1. tetragonal potassium tantalum oxide in No. 99: PBEsol average high-frequency dielectric constant 5.530, zero-frequency electronic refractive index (directional average) 2.352, birefringence Δn (ne − no) 0.000 [lab value: KTaO3 (Pm-3m): electronic permittivity = 4.592; KTaO3 (cubic perovskite, Pm-3m): refractive index = 2.24 (at 633 nm, 298 K)]
2. (001)-oriented monoclinic GaAlO3 surface in No. 12, slab thickness = 11.1 Å: PET-OMat-S (machine-learned potential) surface energy 1.15 J/m^2
3. monoclinic Li2Mo6P3Cl3 in No. 6: PET-MAD-S 1.6+D3(BJ) (machine-learned potential) (remark: without LO-TO splitting) maximum zone-center phonon frequency (no LO-TO splitting) 404 cm⁻¹
4. WMo2 in Fmmm, (001) surface, 13.3 Å film: PBEsol mean density of states in a window of roughly ±0.2 eV centred on EF 0.764 states/eV per atom
5. (11-20)-oriented hexagonal Sc4CdPb surface in No. 187, slab thickness = 10.0 Å: PBEsol calculated energy gap 0.00 eV
6. magnesia: PBE+D3 mean atomic volume 9.6 Å³ per atom [lab value: volume = 9.34 Å³/atom (diffraction)]
7. WMo2S4TeSe, 2D sheet: HSE06 (remark: doubtful: it includes the strain energy of another functional's geometry) alloy formation energy referenced to the corresponding WMo2S4Se2 and WMo2S4Te2 sheets 7.416 meV atom⁻¹
8. trigonal In2SeS in No. 156, 2D sheet, thickness of 4 layers: HSE06 calculated smallest direct gap 1.608 eV
9. hexagonal germanium oxide in No. 182: HSE06 calculated energy gap 4.98 eV [lab value: GeO2 (rutile, P42/mnm): band gap = 4.68 eV (10 K, optical absorption)]
10. tetragonal HZO in No. 115, Cu-for-Zr substitution, 1 out of 4: PBEsol total spin magnetic moment of the cell 1 Bohr magnetons, largest on-site spin moment 0.346 Bohr magnetons
11. Re2MoO9 in Cmmm: revPBE (remark: doubtful) mean density of states in a window of roughly ±0.4 eV centred on EF 0.291 states/eV per atom
12. Ga2Al2P3Cl3 in C2: PET-OMat-S (machine-learned potential) formation energy from the elements -0.63 eV atom⁻¹
13. rutile titania in No. 136, neutral Li interstitial defect, 24-atom supercell: revPBE (remark: doubtful) total spin magnetic moment of the cell 0.371 Bohr magnetons, largest on-site spin moment 0.055 Bohr magnetons
14. hexagonal Ni6CdHg2Pb3 in No. 187: PBE formation energy from the elements 0.06 eV atom⁻¹
15. CuCo2S4 in Fd-3m: LDA formation energy from the elements -0.65 eV atom⁻¹
16. orthorhombic titanium monosilicide in No. 65, Sb-for-Si substitution, 1 out of 16: r²SCAN cell parameter a 3.630 Å, b 4.323 Å, cell length c 3.795 Å, ⟨dNN⟩ (dopant site, 12-fold coordination) 2.884 Å, volumetric strain based on volume per atom 3.198 %
17. PtGe2 in Pnnm, neutral Pt vacancy, 24-atom cell: PBEsol mean density of states in a window of roughly ±0.4 eV centred on EF 0.390 states/eV per atom
18. rhombohedral BiSbSTe2 in No. 160, 2D sheet, thickness of 2 layers: PBE+D3(BJ) cleavage energy Ecl 0.53 J/m^2
19. (111)-oriented copper surface, slab thickness = 8.4 Å: PBE work function Φ 4.75 eV [lab value: work function = 4.86 eV (single crystal, (111) face, photoelectric)]
20. (11-20)-oriented trigonal GeSiCSn surface in No. 156, slab thickness = 5.6 Å: rev-vdW-DF2 (remark: doubtful: it includes the strain energy of another functional's geometry) surface energy 1.08 J/m^2
21. C15 NbCr2 in No. 227, neutral Nb-on-Cr antisite defect, 24-atom supercell: LDA (remark: doubtful: the average over energy may be far from the value at the Fermi level itself, and can even change the other way) mean density of states in a window of roughly ±0.4 eV centred on EF 0.987 states/eV per atom
22. monoclinic Ge2Sn3SiN8 in No. 5: HSE06@PBE calculated energy gap 2.08 eV
23. Ge6Si in C2/m, As substituting for Ge (site 3 of 6), 1 in 36: r²SCAN cell parameter a 6.928 Å, b 4.002 Å, cell length c 22.90 Å, ⟨dNN⟩ (dopant site, 4-fold coordination) 2.505 Å, volumetric strain based on volume per atom 0.831 %
24. trigonal GaAl3N4 in No. 156, C-for-N substitution (site 4 of 4), +3% equibiaxial strain parallel to (0001), C doping level 6.25%: PBEsol (remark: doubtful) total spin magnetic moment of the cell 1 Bohr magnetons, largest on-site spin moment 0.340 Bohr magnetons
25. anatase HfO2 in I41/amd, neutral Hf interstitial, 30-atom cell, O-rich: PBE (remark: doubtful) E_form 15.15 eV
26. VPtSe2Te2 in Cm: vdW-DF-cx net magnetic moment μ 0.15 μB per atom
27. (11-20)-oriented rhombohedral CaZnO2 surface in No. 166, slab thickness = 8.0 Å: r²SCAN calculated smallest direct gap 1.856 eV
28. (010)-oriented orthorhombic FeCoNi surface in No. 44, slab thickness = 8.7 Å: LDA work function Φ 5.08 eV
29. PbSn3O8 in Cmmm, neutral O vacancy (site 2 of 3), 24-atom cell, from the pure elements: PBE+D3 (remark: doubtful: it includes the strain energy of another functional's geometry) E_form 2.27 eV
30. orthorhombic W4GeSi7 in No. 38, neutral vacancy on the Si sublattice (site 4 of 5), 24-atom supercell, referenced to the pure elements: LDA (remark: doubtful: it includes the strain energy of another functional's geometry) E_form 2.97 eV
31. Al2NP in P3m1, (11-20) surface, 3.4 Å film: HSE06 calculated smallest direct gap 3.738 eV
32. monoclinic HfZrS4 in No. 11, In-for-Zr substitution, 1 out of 4: PBEsol ΔE_sub 4.69 eV